Computed values

Task: estimate the LDA result for Cu1 Ge1 Y1 [#186].
Answer: cell volume per atom 17.7 Å^3/atom

Q: What does PET-OMAD-S (machine-learned potential) give for Be1 Cu2 Ge1 S2 Se2 [#5]?
A: The cell volume per atom is 18.3 Å^3/atom.

Q: What does GFN1-xTB (tight binding) give for 27R-SiC (under uniaxial strain of -1% in the [0001] direction)?
A: The cell volume per atom is 11.2 Å^3/atom.
Experiment gives unstrained SiC (27-layer polytype, R3m) a volume of 10.34 Å³/atom (diffraction).

Task: estimate the PET-OMat-S (machine-learned potential) result for wurtzite GaN.
Answer: cell volume per atom 11.8 Å^3/atom
When it is measured, the volume is 11.52 Å³/atom (diffraction).

Task: estimate the MACE-MPA-0 (machine-learned potential) result for In3 Sb1 Se2 [#139] (under uniaxial strain of +2.4% in the [110] direction).
Answer: cell volume per atom 27.3 Å^3/atom

Q: What does r2SCAN+rVV10 give for O3 Sn1 Ti1 [#11] ((010) in-plane biaxial strain of -2.4%)?
A: The cell volume per atom is 13.5 Å^3/atom.

Q: What does PBEsol give for C2 N4 Nb1 Ti5 [#38]?
A: The cell volume per atom is 10.5 Å^3/atom.

Q: What does PBEsol give for P1 S1 Sc2 [#123]?
A: The cell volume per atom is 17.5 Å^3/atom.

Task: estimate the HSE06 result for Cu1 Fe1 S1 [#129].
Answer: cell volume per atom 13.1 Å^3/atom

Q: What does PBEsol give for Sc2Te3 [C2/c] (at 4 GPa)?
A: The cell volume per atom is 26.4 Å^3/atom.
Measurements on Sc2Te3 (Fddd) at ambient pressure find a volume of 29.41 Å³/atom (298 K, diffraction).

Task: estimate the vdW-DF3-opt1 result for Te [#152] (remark: doubtful: it relaxed to a cell whose proportions differ from the given one's by over 8%).
Answer: cell volume per atom 32.7 Å^3/atom
Measurements on it find a volume of 34.00 Å³/atom (diffraction).

Q: What does r2SCAN+rVV10 give for ZnInAlSe4 [I-4]?
A: The cell volume per atom is 25.5 Å^3/atom.